First-principles data

formula  symmetry  theory  calculated energy gap [eV]  expt.
potassium zinc selenide K₂ZnSe₂  Ibam  HSE06  3.14  band gap 3.4 eV (powder, diffuse reflectance)